Calculations on AgScInAl in Pmmm (+1.5% uniaxial strain along [010]) with rSCAN yield a density of states within about 0.2 eV of the Fermi level of 0.505 states/eV per atom and a mean Fermi velocity of 6.387 10⁵ m/s.
In the lab, Al2MgS4 (Pnma) shows a band gap of 4.33 eV (single crystal, 13 K, optical absorption). Calculations on Al2MgS4 in No. 166 with vdW-DF3-opt2 yield a theoretical band gap of 2.01 eV.
Calculations on TiTaRe2Mo2 in Imm2 (at 20 GPa) with PBEsol yield a density of states within about 0.2 eV of the Fermi level of 1.044 states/eV per atom.
With PBEsol, we obtain for HfIn2MgO6 in No. 148 a hole mass (harmonic mean over directions) of 1.633 m_e.
Calculations on NbS2 in No. 166 (-1.2% biaxial strain in the (0001) plane) with SCAN+rVV10 yield a density of states within about 0.2 eV of the Fermi level of 0.564 states/eV per atom and a mean Fermi velocity of 4.609 10⁵ m/s.
Calculations on LuSeCl in No. 59 with r²SCAN+D3(BJ) yield a volume of 27.1 Å³/atom.
Calculations on Sr2UCu2S5 in C2/m (+2% uniaxial strain along [001]) with HISS yield a largest spin moment on one atom of 1.881 μB.
Calculations on MnCuSrGe2 in No. 119 with MACE-MPA-0 (machine-learned potential) (remark: without LO-TO splitting) yield a highest zone-center phonon of 202 cm-1.
Calculations on Ti4MgCaO10 in No. 38 (-0.5% uniaxial strain along [001]) with r²SCAN+D3(BJ) yield a volume of 13.7 Å³/atom.
Calculations on C6H5ClN2O2 in No. 7 (at 1 GPa) with rVV10 yield a longest distance from O to its first shell of neighbours of 1.275 Å and a change in volume of -5.804 %.
Calculations on GaPtTiLi in No. 216 with PBEsol yield a lowest optical phonon at the zone centre (negative if imaginary) of 177.2 cm⁻¹, a mean electronic relative permittivity of 20.23, an onset of strong absorption (10 per μm) of 1.592 eV, a reflectance at 589 nm of 67.16 %, a refractive index at 589 nm of 4.419 and an extinction coefficient at 589 nm of 4.945.
Calculations on RuKF6 in No. 148 with r²SCAN+SOC yield a largest spin moment on one atom of 2.177 μB and a largest orbital moment on one atom, in size of 0.029 μB.
With HSE06, we obtain for Ta2PbKO6 in No. 225 (remark: doubtful: it includes the strain energy of another functional's geometry) a formation energy of -2.43 eV/atom.
Calculations on AgTe2O5 in No. 15 (-1.6% biaxial strain in the (001) plane) with r²SCAN+D3(BJ) yield a longest distance from O to its first shell of neighbours of 2.135 Å and a strain normal to the (001) plane of 1.824 %.
Calculations on Ta4RuFe3 in P4/mmm with PBEsol yield a bulk modulus of 245 GPa.
With HSE06, we obtain for GaCuNi2 in No. 123 a volume of 11.5 Å³/atom.
Calculations on BaZrV2O8 in P-3m1 with r²SCAN yield a volume of 16.7 Å³/atom.
Calculations on CsHoSe2 in No. 166 with HSE06 yield a magnetic moment of 1.00 μB/atom.
Calculations on C6H8Cl2N2Ni in No. 13 with rSCAN (remark: doubtful: it includes the strain energy of another functional's geometry) yield a formation energy of -0.29 eV/atom.
Calculations on Bi2NaLiTe4 in No. 10 with r²SCAN yield a shear modulus (Hill average) of 18.65 GPa, a Young's modulus (Hill average) of 46.62 GPa, a Poisson's ratio (Hill average) of 0.250, a longitudinal speed of sound in a polycrystal of 2.976 km/s and a transverse speed of sound in a polycrystal of 1.719 km/s.
Calculations on Y2MgSiO6 in No. 148 with MN12-SX yield an electron effective mass of 1.23 m_e.
Calculations on AgCu7 in P-6m2 with LDA yield a density of states within about 0.2 eV of the Fermi level of 0.320 states/eV per atom.
Calculations on Cu2Pt9Fe in No. 123 with PET-OMat-S (machine-learned potential) yield a formation energy of -0.15 eV/atom.
Calculations on TiKCs2F6 in No. 225 with LDA (remark: doubtful: the average over energy may be far from the value at the Fermi level itself, and can even change the other way) yield a density of states within about 0.2 eV of the Fermi level of 0.820 states/eV per atom.
Calculations on Rh2NiZr in No. 47 with LDA yield a density of states within about 0.4 eV of the Fermi level of 0.999 states/eV per atom.
Calculations on ZrO2 in No. 12 with rigid-ion Morse (force field) yield an energy relative to the P3121 structure of -650.2 meV/atom.
Calculations on Au3Rb2CsSb2 in No. 166 (on the lattice of CsK2Au3Sb2) with r²SCAN yield a median energy of the optical transitions of 3.149 eV.
With r²SCAN, we obtain for HgZn2S2Te in P3m1 a volume of 24.5 Å³/atom.
Calculations on α-CF4 in No. 15 (at 4 GPa) with LDA yield a theoretical band gap of 9.67 eV.
Calculations on InBi2O4F in No. 12 (+1.6% biaxial strain in the (001) plane) with HSE06+BSE yield a median energy of the optical transitions of 5.999 eV.
Calculations on BiPTe2S4 in P1 with ωB97X yield a theoretical smallest direct gap of 6.466 eV.
When Ca3SiO (Pnma) at ambient pressure is measured, the volume is 20.98 Å³/atom (diffraction). With PET-OMat-S (machine-learned potential), we obtain for orthorhombic antiperovskite Ca3SiO in No. 62 (at 1.5 GPa) a volume of 20.6 Å³/atom.